At the LDA+U level, La2O2Cl5 (Cmmm, orthorhombic) shows an average DOS within approximately ±0.2 eV of the Fermi level of 0.245 states/eV per atom. According to PBEsol, RbFeF6 (R-3m, rhombohedral) has a bulk modulus K of 16 GPa. According to r2SCAN, W3TiC2Ge2 (P3m1) has an average DOS within approximately ±0.2 eV of the Fermi level of 0.347 states/eV per atom, a Hill shear modulus of 96.65 GPa, a Young's modulus (Voigt–Reuss–Hill average) of 253.4 GPa, an elastic stiffness constant C11 of 312.1 GPa, an elastic stiffness constant C12 of 163.4 GPa and an elastic stiffness constant C13 of 185.4 GPa. At the LDA level, C10H15N3S8 (P1, triclinic) shows a CBM effective mass of 3.21 m_0. Measurements on TaO2 (P42/mnm) find a band gap of 0.3 eV (film, spectroscopic ellipsometry). At the HSE06 level, TaO2 (I4_1/a, tetragonal) (shear strain of +1.5% between the [110] and [001] directions) shows a calculated minimum direct band gap of 1.564 eV, a ΔE vs. the undeformed cell of 0.880 meV atom⁻¹ and a shear stress of 1.580 GPa. At the PET-OMat-S (machine-learned potential) level, CaCr2In4 (I4/mmm, tetragonal) (remark: not the ground state) shows a volume per atom of 21 Å^3/atom. According to PET-OMat-S (machine-learned potential), Ba2NCl (R-3m) has a volume per atom of 29 Å^3/atom. At the PBEsol+DMFT level, Co4PdPt3 (Cm, monoclinic) (shear strain of +0.75% between the [100] and [010] directions) shows a maximum dynamically screened moment of a d shell in the paramagnetic state of 1.411 μB, a maximum equal-time d-shell moment of 1.832 μB and a m*/m_band of 2.948. At the PBEsol level, ZrCr4Co (P4/mmm, tetragonal) (remark: doubtful) shows a formation enthalpy of 0.2 eV per atom. According to r2SCAN, ordered Sn0.5Ge2.5Pb (Pmm2, orthorhombic) (uniaxial [001] strain of -2.25%, laterally clamped) has an average DOS within approximately ±0.2 eV of the Fermi level of 0.106 states/eV per atom, a ΔE vs. the undeformed cell of 3.928 meV atom⁻¹ and a tension-positive uniaxial stress of -1.834 GPa. According to HSEsol+SOC, Nb4TaC5 (I4/m) has a calculated VBM–CBM gap of 0.0 eV. According to rev-vdW-DF2, SnBi4S7 (P-3m1, trigonal) has a CBM effective mass of 0.23 m_0. According to vdW-DF2, Zn4C (Pm-3m, cubic) has an average DOS within approximately ±0.2 eV of the Fermi level of 0.404 states/eV per atom, an elastic stiffness constant C11 of 18.58 GPa, an elastic stiffness constant C12 of 56.60 GPa and an elastic stiffness constant C44 of 13.03 GPa. At the rev-vdW-DF2 level, Zr3S3Se2Te (Cm, monoclinic) (-1.5% isotropic strain within the (001) plane) shows a volume per atom of 24 Å^3/atom. According to MACE-MPA-0 (machine-learned potential), ordered Hg0.4Cd0.6S0.8Se0.2 (I-4m2, tetragonal) has a wavenumber of the lowest-lying optical phonon at the Brillouin zone centre (negative if imaginary) of 26.89 cm^-1. When unstrained BaZrO3 (cubic perovskite, Pm-3m) is measured, the band gap is 5.3 eV. At the HSE06 level, cubic BaZrO3 (under biaxial strain of -3% in the (110) plane, other dimensions fixed) shows a calculated VBM–CBM gap of 4.7 eV.